Computed values

Cu2TlTe2 in I4/mmm, #139, (100) surface plane, film 7.8 angstroms in thickness / PBEsol / theoretical band gap Eg 0.0 eV
Ge2CO2 in I-4m2, sheet, 2 layers / r2SCAN+D3(BJ) / theoretical band gap Eg 2.1 eV
ordered TiGa0.5Al0.5 in Pmmm, #47, (110) surface plane, film 9.3 angstroms in thickness / LDA / theoretical band gap Eg 0.0 eV
MgZnI4 in P2/m / LDA / theoretical band gap Eg 1.8 eV
wurtzite magnesium selenide in P63mc, #186, (10-10) surface plane, film 11.0 angstroms in thickness / RPBE+D3 / theoretical band gap Eg 2.8 eV [lab value: bulk MgSe (zinc blende, F-43m): band gap = 4.05 eV (300 K)]
LaMnSi in P4/nmm / rVV10 / theoretical band gap Eg 0.0 eV
ordered Ta0.5Nb0.5C in P-3m1, #164, (10-10) surface plane, film 10.8 angstroms in thickness / r2SCAN+SOC / theoretical band gap Eg 0.0 eV
ordered Mg0.5Zn0.5O in P4/mmm, #123 / r2SCAN / theoretical band gap Eg 2.5 eV [lab value: Mg0.5Zn0.5O (alloy): band gap = 4.5 eV (film, metastable solid solution)]
TeCrO6 in Pm, #6, atomically thin sheet, 1 ML / HSE06 / theoretical band gap Eg 2.6 eV
hexagonal lanthanum sesquioxide, (11-20) surface plane, film 9.8 angstroms in thickness / HSE06@PBE / theoretical band gap Eg 4.0 eV [lab value: bulk La2O3 (P-3m1): band gap = 5.4 eV]
MoReSe4 in Pmma, #51, atomically thin sheet, 2-layer / PBE / theoretical band gap Eg 0.0 eV
gallium(III) antimonide, slab model of the (11-20) surface, ca. 8 Å thick, outermost antimony exchanged for phosphorus / LDA / theoretical band gap Eg 1.2 eV
ordered Sn0.5Ge0.5O2 in Pmmm, #47 / HSE06@PBE / theoretical band gap Eg 2.5 eV
LiGaSe2 in I-42d, (110) surface, 6.2 Å film / PBEsol / theoretical band gap Eg 2.3 eV [lab value: bulk LiGaSe2 (I-42d): band gap = 3.4 eV (powder, optical band gap)]
Sn2GeSe6 in C2/m / PBE+D3(BJ) / theoretical band gap Eg 0.0 eV
zinc-blende GaAs in F-43m, (110) surface, 10.1 Å film / r2SCAN / theoretical band gap Eg 1.1 eV [lab value: bulk GaAs (zincblende, F-43m): band gap = 1.42 eV (300 K, spectroscopic ellipsometry)]
AlB3N2P2 in P21/m, #11 / PBEsol0 / theoretical band gap Eg 2.6 eV
La3YAl4O12 in Im-3m, #229 / PBE / theoretical band gap Eg 3.3 eV
PtGe2 in Pnnm, (010) surface, 12.4 Å film / optB88-vdW / theoretical band gap Eg 0.0 eV [lab value: bulk PtGe2 (Pnnm): band gap = 0 eV (metallic, no gap)]
GeSb2Se4 in R3m, #160, atomically thin sheet, 1 ML / HSE06 / theoretical band gap Eg 0.4 eV
SiGe in R-3m, (11-20) surface, 7.9 Å film, hydrogen-capped / HSE06@PBE / theoretical band gap Eg 1.8 eV [lab value: Si0.5Ge0.5 (alloy, amorphous): optical gap = 1.45 eV (film, hydrogenated a-Si,Ge:H, about 50 at.% Ge, glow discharge, Tauc plot)]
tetragonal AISe, (110) surface plane, film 8.6 angstroms in thickness / PBEsol / theoretical band gap Eg 1.1 eV [lab value: bulk AgInSe2 (I-42d): band gap = 1.2 eV]
InGaCdO4 in R3m, #160 / PBE0@PBE / theoretical band gap Eg 2.9 eV
SnGe2C3 in Imm2, (010) surface, 10.0 Å film, hydrogen-capped / HSE06@PBE / theoretical band gap Eg 2.8 eV
W2MoSi6 in I4/mmm, #139, (110) surface plane, film 4.5 angstroms in thickness / PBEsol / theoretical band gap Eg 0.0 eV
Li2AgPd in Fm-3m, #225, (110) surface plane, film 8.4 angstroms in thickness / vdW-DF-cx / theoretical band gap Eg 0.0 eV
Cr2TaNbO8 in C222, #21 / PBE / theoretical band gap Eg 0.0 eV
rutile titanium(IV) oxide in P42/mnm, #136, (110) surface plane, film 13.0 angstroms in thickness / r2SCANh / theoretical band gap Eg 3.4 eV [lab value: bulk TiO2 (rutile, P42/mnm): band gap = 3.1 eV (nominal reported gap)]
AlSc4N5 in I4/m / r2SCAN / theoretical band gap Eg 0.7 eV
Ba2BiSbS6 in C2/m, #12 / AM05 / theoretical band gap Eg 0.0 eV
PbSnSTe in R3m, #160 / PBE / theoretical band gap Eg 0.3 eV
B4P3N, sheet / HSE06 / theoretical band gap Eg 2.2 eV